According to hybrid DFT (HSE06), PbSe<sub>2</sub> (lead diselenide) (Pa-3) (remark: without LO-TO splitting) has a highest-frequency Γ mode without LO–TO splitting of 282 cm-1.
According to DFT (r2SCAN), BaTlSb (Cmc2<sub>1</sub>) has a V/N of 39.1 Å^3/atom.
According to optB88-vdW, Pb<sub>3</sub>SnSeTe<sub>3</sub> (P4/mmm) (biaxially strained by +2% in the (001) plane) has a min. optical phonon freq. at Γ (imag. as negative) of -66.13 cm-1.
In the lab, unstrained CeO2 (cubic fluorite, Fm-3m) shows a smallest direct gap of 3.27 eV (powder, UV-vis absorption). At the r2SCAN0+SOC level, ceria (CeO<sub>2</sub>) (Fm-3m) (biaxially strained by -3% in the (110) plane) shows a computed direct gap E<sub>g</sub>,dir of 4.744 eV.